Calculated properties

As measured, TaC (Fm-3m) has a volume of 11.04 Å³/atom (diffraction). When TaC (tantalum carbide) in F-43m is calculated with WC, the atomic volume is 14 Å³ per atom.

When SnFe4Si3 in R3 (uniaxially strained by +1% along [0001]) is calculated with SevenNet-0 (machine-learned potential), the atomic volume is 13 Å³ per atom.

When Pt3Fe3TaSc in P-4m2 (-1% (001) biaxial strain) is calculated with DFT-PBE, the atomic volume is 15 Å³ per atom.

When ScOs2 in P63/mmc (+1.5% uniaxial strain along [1-100]) is calculated with DFT-r2SCAN, the atomic volume is 17 Å³ per atom.

When Al2InSc2N5 in Immm (uniaxially strained by +1.5% along [100]) is calculated with DFT-r2SCAN, the atomic volume is 11 Å³ per atom.

We ran DFT-PBEsol on SnGe2S2O4 in P1 and found that its atomic volume is 18 Å³ per atom.

When unstrained LuH2 (Fm-3m) is measured, the volume is 10.62 Å³/atom (diffraction). When fluorite-type lutetium dihydride in Fm-3m (+1.5% (110) biaxial strain) is calculated with PET-OMAD-S (machine-learned potential), the atomic volume is 10 Å³ per atom.

As measured, Zn2P2O7 (C2/c) has a volume of 11.02 Å³/atom (350 K, diffraction). When β-Zn2P2O7 in C2/m is calculated with SevenNet-l3i5 (machine-learned potential), the atomic volume is 11 Å³ per atom.

We ran revPBE+D3 on Cd3SSeTe in P3m1 and found that its atomic volume is 29 Å³ per atom.

When PbSnGe2 in Pmn21 is calculated with DFT-PBEsol, the atomic volume is 30 Å³ per atom.

Experimentally, SrSi (Cmcm) has a volume of 27.64 Å³/atom (diffraction). We ran DFT-PBEsol on SrSi (strontium monosilicide) in Cmcm and found that its atomic volume is 27 Å³ per atom.

We ran DFT-PBEsol on Mg2ZnO3 in P63mc and found that its atomic volume is 12 Å³ per atom.